Calculated properties

HfO(ClO2)2 (space group I212121) was studied in G₀W₀@r2SCAN, where its smallest direct quasiparticle gap from G0W0 on top of r2SCAN equals 5.49 eV and its difference between the direct and fundamental band gaps (G0W0 from r2SCAN) equals 0.15 eV.
Within G₀W₀@r2SCAN, matlockite-type SrClF (space group P4/nmm, no. 129) is found to have a smallest direct quasiparticle gap from G0W0 on top of r2SCAN of 9.29 eV and a difference between the direct and fundamental band gaps (G0W0 from r2SCAN) of 0.00 eV.
Within G₀W₀@r2SCAN, trigonal CdLuCCl (space group P3̄m1, no. 164) (start: r²SCAN) is found to have a smallest direct quasiparticle gap from G0W0 on top of r2SCAN of 2.25 eV and a difference between the direct and fundamental band gaps (G0W0 from r2SCAN) of 0.00 eV.
Measurements on AlAgSe2 (I-42d) find a band gap of 2.55 eV. Within G₀W₀@r2SCAN, tetragonal AlAgSe₂ (space group P4̄m2, no. 115) (start: r²SCAN) is found to have a smallest direct quasiparticle gap from G0W0 on top of r2SCAN of 2.18 eV and a difference between the direct and fundamental band gaps (G0W0 from r2SCAN) of 0.00 eV.
Within G₀W₀@r2SCAN, orthorhombic CaLiAs (space group Pnma, no. 62) is found to have a smallest direct quasiparticle gap from G0W0 on top of r2SCAN of 2.35 eV and a difference between the direct and fundamental band gaps (G0W0 from r2SCAN) of 0.00 eV.
Sr3As2O3Te3 (space group R3m) (start: r²SCAN) was studied in G₀W₀@r2SCAN, where its smallest direct quasiparticle gap from G0W0 on top of r2SCAN equals 2.36 eV and its difference between the direct and fundamental band gaps (G0W0 from r2SCAN) equals 0.71 eV.
Within G₀W₀@r2SCAN, monoclinic ZrHfSr₂O₆ (space group P2₁/c, no. 14) is found to have a smallest direct quasiparticle gap from G0W0 on top of r2SCAN of 6.17 eV.
tetragonal BeLiAs (space group P4/nmm, no. 129) was studied in G₀W₀@r2SCAN, where its smallest direct quasiparticle gap from G0W0 on top of r2SCAN equals 2.36 eV and its difference between the direct and fundamental band gaps (G0W0 from r2SCAN) equals 0.29 eV.